CdZnTe2 [P3m1], (11-20) surface, d_slab = 6.6 Å by r2SCAN+D3(BJ) → calculated minimum direct energy gap 2.389 eV
Cd4TeSe3 [P-43m] by PBE → E_form -0.6 eV atom⁻¹
SnGe2Si9 [Cm] by rev-vdW-DF2 → m_h* (harmonic average over directions) 0.193 mₑ
GaAl4As5 [Cm] by PBEsol → lattice parameter a 13.30 Å, unit-cell edge length b 4.011 Å, cell length c 9.822 Å
W2MoS6 [P1], tantalum replacing molybdenum (TaMo), 1-in-4 replacement by optB88-vdW (remark: doubtful: it includes the strain energy of another functional's geometry) → substitution energy -0.7 eV
FeNiP [P-62m] by r2SCAN → DOS within ~0.4 eV of E_F 0.601 states/eV per atom, spin polarization around the Fermi energy -30.47 %, highest spin magnetic moment among all atomic sites 1.975 Bohr magnetons
Bi2Te3 [R-3m], sheet, 3 layers by PBE+rVV10L → energy of cleavage 0.3 J m-2
TaNbCN [P3m1], zirconium replacing niobium (ZrNb), 25% Zr doping by r2SCAN → lattice parameter a 3.053 Å, cell length c 5.488 Å, average bond length at the dopant site (6 nearest neighbors) 2.272 Å, change in cell volume per atom 1.728 %
Al2AsSb [Cm] by PBE+D3(BJ) → atomic volume 26 Å³ per atom
Li8Se3S [Pm-3m] by PBEsol → bulk elastic modulus 37 GPa
Janus PtSSe [P3m1], sheet, 2 layers by LDA (remark: doubtful) → electron affinity χ 4.6 eV
rock-salt RbF, (001) surface, d_slab = 16.8 Å by WC → calculated energy gap 5.0 eV [expt.: bulk RbF (Fm-3m): band gap = 10.3 eV]